Calculated properties

[SCAN+rVV10] CoNaF6 (R-3): largest local magnetic moment (spin contribution) = 1.283 μB
[MS1] CrSiTe3 (chromium silicon telluride) (R-3), +2.4% axial strain along [1-100] at fixed cross-section: largest local magnetic moment (spin contribution) = 3.155 μB [experiment: unstrained CrSiTe3 (layered rhombohedral, R-3): ordered moment = 2.86 μB (single crystal, for Cr, 2 K, dc magnetization)]
[optB86b-vdW] thortveitite-type manganese(II) pyroarsenate (remark: not the ground state): largest local magnetic moment (spin contribution) = 4.466 μB
[optB86b-vdW] WMoSc2Mg2O8 (C2/m), +1.5% uniaxial strain parallel to [010] (remark: not the ground state): largest local magnetic moment (spin contribution) = 1.633 μB
[MGGAC] RuScBa2O6 (Fm-3m) (remark: not the ground state): largest local magnetic moment (spin contribution) = 2.114 μB [experiment: ordered moment = 2.04 μB (for Ru, 3 K, neutron powder diffraction)]
[rVV10] MoF2Cl2 (P2/c), under 4.5 GPa (remark: doubtful: two programs disagree under rVV10): largest local magnetic moment (spin contribution) = 1.175 μB
[HSE06] MnPbF6 (R-3): largest local magnetic moment (spin contribution) = 2.672 μB
[r²SCAN+rVV10] V4I3Br5 (Cm) (remark: not the ground state): largest local magnetic moment (spin contribution) = 2.728 μB, mixing enthalpy with respect to P-3m1 VI2 and P-3m1 VBr2 = 12.40 meV atom⁻¹
[r²SCAN] CrLi2OCl5 (Cm): largest local magnetic moment (spin contribution) = 0.921 μB
[r²SCAN] RbFeSe2 (C2/c): largest local magnetic moment (spin contribution) = 3.429 μB [experiment: ordered moment = 2.66 μB (powder, for Fe, neutron diffraction)]
[LDA] MnO (R3m): largest local magnetic moment (spin contribution) = 3.834 μB [experiment: MnO (Fm-3m): ordered moment = 4.79 μB (for Mn)]
[BLYP] LiMgPdSn-type CoFeMnSi: largest local magnetic moment (spin contribution) = 2.599 μB [experiment: ordered moment = 2.22 μB (polycrystal, for Mn, 295 K, XMCD sum rules)]
[r²SCAN+rVV10] Co4IrHf (F-43m): largest local magnetic moment (spin contribution) = 1.852 μB
[HSE06+D3(BJ)] VAl3O4Cl4 (Fmm2), at the lattice parameters of Sc3VO4Cl4: largest local magnetic moment (spin contribution) = 1.688 μB
[optB88-vdW] ReSrF6 (R-3): largest local magnetic moment (spin contribution) = 2.490 μB
[PBEsol+U] AgEuSeF (P4/nmm), +3% axial strain along [110] at fixed cross-section: largest local magnetic moment (spin contribution) = 6.740 μB